## MgZn2-type Ru₂Zr
r²SCAN results
density: 9.93 g/cm³
energy above competing phases: 79 meV/atom
cohesive energy: 6.48 eV/atom
states at Fermi level: 0.95 per eV per atom

## Sn₂Ra [P-3m1, #164]
r²SCAN results
net magnetic moment: 0.0 μB per atom

## GaCu₃Te₄ [I-42m, #121]
r2SCAN+rVV10 results
density: 6.24 g/cm³
energy above competing phases: 5 meV/atom
cohesive energy: 3.37 eV/atom
states at Fermi level: 0.61 per eV per atom

## Be₄TeSe₃ [P-43m, #215], temperature: 300, grain: 20
Boltzmann equation in PET-MAD, on a structure that the potential relaxed and DFT didn't results
mean lattice thermal conductivity in grains of 20 nm at 300 K by the Boltzmann equation in a learned potential: 7.32 W/(m K)

## SnHfS₃ [Pnma, #62]
r2SCAN+rVV10 results
volume: 23 Å³ per atom
observed: volume 23.42 Å³/atom (diffraction)

## (0001) GaBCH₃F₃ surface [P-3m1, #164]
r2SCAN+D4 results
surface energy: 0.0 J/m²

## Te₄S [C2, #5]
HSE results
calculated least direct gap: 1.14 eV

## SrB₂O₄ [P2₁/c, #14]
r²SCAN results
shear modulus: 74 GPa
Young's modulus: 182 GPa

## Th₃InN₅ [P4/ncc, #130]
r2SCANh results
formation energy: -1.4 eV per atom

## ReNaO₄ [I4₁/a, #88]
HSEsol results
volume: 14 Å³ per atom

## Pt₂FeMn [Pmmm, #47]
r²SCAN results
density: 14.55 g/cm³
energy above competing phases: 15 meV/atom
cohesive energy: 5.34 eV/atom
states at Fermi level: 0.47 per eV per atom

## AlNbTi₂C₂ [P6₃/mmc, #194]
GGA-PBEsol results
net magnetic moment: 0.0 μB per atom

## Fe₃MnGe₂ [P2₁/m, #11]
r²SCAN results
remark: the magnetic order is undecided
largest atomic moment: 3.31 μB
magnetisation: 1.57 T
size of the spin polarisation at Fermi level: 31 %
lead of parallel spins over the best other order: 1.5 meV per magnetic atom

## RuTiAs [P-62m, #189]
r2SCAN+rVV10 results
shear modulus: 89 GPa
Young's modulus: 234 GPa

## FeIrSb5Te [C2/m]
GGA-PBEsol results
shear modulus: 64 GPa
Young's modulus: 159 GPa

## SrGe₈O₂ [P-3m1, #164]
HSE results
volume: 21 Å³ per atom

## thortveitite-type Sc₂Si₂O₇, temperature: 300
HSE results
lattice thermal conductivity along c at 300 K by the Boltzmann equation in HSE06: 11.13 W/(m K)
observed: thermal conductivity 9.3 W/(m K) (polycrystal, 295 K, steady-state thermoreflectance)

## Ga₂₇Cs₈Sb₁₉ [R3, #146], wavelength: 670, thickness: 2000, diameter: 20, bias: 3, gap: HSE06, bands: semilocal
AMSET (on r2SCAN's bands) results
mobility of electrons in the photodiode: 75.3 cm²/(V s)
mobility of holes in the photodiode: 59.8 cm²/(V s)

## Ti₄La₂O₁₁ [R3c, #161]
r²SCAN results
density: 5.58 g/cm³
energy above competing phases: 71 meV/atom
cohesive energy: 6.87 eV/atom

## AgAuGaAlTe4 [I-4], temperature: 600, bands: hse06, carriers: holes, doping: 19
r2SCAN's bands fitted to HSE06's (with spin-orbit coupling) results
band gap of the bands used, in HSE06 with spin-orbit coupling: 1.03 eV

## Bi₂Sn₂MgY₂Li [P-4m2, #115]
r²SCAN results
shear modulus: 38 GPa
Young's modulus: 92 GPa

## AlPtGe [F-43m, #216]
r²SCAN results
volume: 17 Å³ per atom

## Sc₂LaBaTlSe₂S₄ [Cc, #9]
r²SCAN results
calculated band gap: 1.8 eV

## CdNaSb [Pbca, #61], start: HSE06
G0W0@HSE06 with spin-orbit coupling results
calculated band gap: 0.3 eV